First-principles data

Formula & Symmetry & Case & Functional & Remark & Result & experimental value \\
\hline
RbKRhF$_6$ & #216 & uniaxially strained by +1.5% along [001] & DFT-PBEsol & - & magnetic moment 0.1 Bohr magnetons per atom & - \\
Pb$_3$Hg$_2$Te$_5$ & #12 & biaxially strained by +2.4% in the (100) plane & DFT-PBEsol & - & calculated VBM–CBM gap 0.0 eV & - \\
LuCrO$_3$ & #167 & - & hybrid DFT (HSE06) & - & calculated minimum vertical band gap 4.624 eV; largest atomic spin magnetic moment 2.827 μB & LuCrO3 (Pnma): ordered moment 2.51 μB (for Cr, 4.2 K) \\
MnCoPd$_3$Ni$_3$ & #99 & uniaxially strained by -1% along [001] & DFT-PBE & - & calculated VBM–CBM gap 0.0 eV & - \\
TiF3 & - & sheet & DFT-PBEsol & - & density of electronic states g(E) within roughly 0.2 eV on either side of the Fermi level 1.019 states/eV per atom; spin polarisation in the vicinity of the Fermi level 100 %; largest atomic spin magnetic moment 0.815 μB & - \\
LuInAl$_2$O$_6$ & #8 & - & DFT-PBEsol & - & atomic volume 12 A^3/atom & - \\
IrNiSi4 & R-3m & - & MACE-MPA-0 (machine-learned potential) & - & G$_H$ 35.46 GPa; isotropic Young's modulus in the Voigt–Reuss–Hill (VRH) scheme 99.43 GPa; elastic stiffness coefficient c$_{11}$ 202.9 GPa; elastic stiffness coefficient c$_{12}$ 143.2 GPa; elastic stiffness coefficient c$_{13}$ 147.7 GPa; elastic stiffness coefficient c$_{33}$ 252.7 GPa & - \\
3C-SiC & F-43m & -1% uniaxial strain along [001] & HSE06@PBE & - & calculated VBM–CBM gap 2.1 eV & unstrained SiC (3C, F-43m): band gap 2.2 eV (298 K) \\
ordered CdS$_{0.25}$Se$_{0.25}$Te$_{0.5}$ & #6 & under 1 GPa & PBE+D3 & - & calculated VBM–CBM gap 0.4 eV & - \\
Ta$_2$NbCN$_2$ & #44 & - & revTPSS & doubtful: it includes the strain energy of another functional's geometry & configurational energy (Amm2 ordering taken as zero) 2.437 meV/atom & - \\
4H-Ge & #194 & biaxially strained by -1.2% in the (0001) plane & Tersoff (force field) & - & atomic volume 22 A^3/atom & unstrained Ge (Fd-3m): volume 22.63 Å³/atom (diffraction) \\
GaS & - & sheet & r2SCAN+D3(BJ) & - & ionization potential 6.5 eV & - \\
CdZn2Te3 & P3m1 & - & PBE+D3 & - & atomic volume 31 A^3/atom & - \\
MgAl$_2$ & #63 & - & PBE+D3(BJ) & - & atomic volume 18 A^3/atom & - \\
ordered Sn$_{0.25}$Ge$_{0.5}$Si$_{0.25}$O$_2$ & #47 & +2% [010] uniaxial strain, lateral dimensions fixed & rigid-ion Morse (force field) & - & strain energy 5.606 meV/atom; stress along the uniaxial loading direction (positive for tension) 8.921 GPa & - \\
LiPd$_4$Au$_2$Cd & #47 & - & PET-OMat-S (machine-learned potential) & without LO-TO splitting & ω$_{max}$(Γ) 352 cm⁻¹ & - \\